DFT results

Task: estimate the DFT (r2SCAN) result for trigonal Ga2AlNP2 (space group P3m1) (under biaxial strain of +2% in the (0001) plane).
Answer: volume 18 Å³ per atom

Q: What does hybrid DFT (HSE06) give for orthorhombic YLaCu (space group Cmcm)?
A: The volume is 29 Å³ per atom.

Q: What does DFT (r2SCAN) give for Zr2Tl (space group I4/mmm)?
A: The volume is 23 Å³ per atom.

Task: estimate the vdW-DF3-opt2 result for rhombohedral AlGa (space group R-3m).
Answer: volume 17 Å³ per atom

Task: estimate the DFT (r2SCAN) result for Hg4SSe2Te (space group P3m1).
Answer: volume 30 Å³ per atom

Task: estimate the PET-OMat-S (machine-learned potential) result for orthorhombic Sn3ZnSe4 (space group Amm2).
Answer: volume 28 Å³ per atom

Task: estimate the optB86b-vdW result for hexagonal boron nitride (space group P-6m2) (under 3 GPa).
Answer: volume 8 Å³ per atom
As measured, BN (F-43m) at ambient pressure has a volume of 5.91 Å³/atom (diffraction).

Q: What does PET-MAD-S 1.6 (machine-learned potential) give for Sr2OPo (space group P4/nmm)?
A: The volume is 28 Å³ per atom.

Q: What does DFT-PBEsol give for Cd5SSe3Te (space group R3m) (at 4 GPa)?
A: The volume is 27 Å³ per atom.

Q: What does N12 give for tetragonal Ag2ZnHfTe4 (space group I-4)?
A: The volume is 31 Å³ per atom.

Q: What does SevenNet-l3i5 (machine-learned potential) give for tetragonal LaNiIn3 (space group I-4m2)?
A: The volume is 24 Å³ per atom.

Q: What does TM give for cubic HfPdCuSn (space group F-43m)?
A: The volume is 17 Å³ per atom.

Task: estimate the DFT (LDA) result for trigonal AuAgF6 (space group P312).
Answer: volume 14 Å³ per atom

Task: estimate the hybrid DFT (HSE06) result for hexagonal HfTa2V3N6 (space group P-6m2).
Answer: volume 10 Å³ per atom

Task: estimate the DFT (LDA) result for rhombohedral GeBi2S4 (space group R-3m) (under 1.5 GPa).
Answer: volume 22 Å³ per atom

Q: What does r2SCAN+rVV10 give for tetragonal Sr2Ge3Al5 (space group P-4m2)?
A: The volume is 22 Å³ per atom.

Task: estimate the DFT (r2SCAN) result for tetragonal beryllium hydride (space group I-42d).
Answer: volume 8 Å³ per atom
As measured, BeH2 (Ibam) has a volume of 8.09 Å³/atom (diffraction).

Q: What does r2SCAN+rVV10 give for Pb2CdO2I2 (space group C2/m)?
A: The volume is 25 Å³ per atom.

Task: estimate the DFT-PBEsol result for monoclinic Ga2AlN2Sb (space group Cm).
Answer: volume 15 Å³ per atom

Task: estimate the vdW-DF result for La2NiSn (space group R3m).
Answer: volume 28 Å³ per atom

Q: What does DFT-PBEsol give for Mg2ZrS4 (space group C2/m)?
A: The volume is 22 Å³ per atom.

Task: estimate the PET-MAD-S 1.6 (machine-learned potential) result for chalcopyrite ZnSnAs2 (space group I-42d).
Answer: volume 25 Å³ per atom
In the lab, it shows a volume of 25.04 Å³/atom (diffraction).

Q: What does DFT-PBEsol give for tetragonal Ga5N2As3 (space group I-4m2)?
A: The volume is 17 Å³ per atom.

Q: What does hybrid DFT (HSE06) give for SrLaZnNbO6 (space group P1) (remark: doubtful)?
A: The volume is 13 Å³ per atom.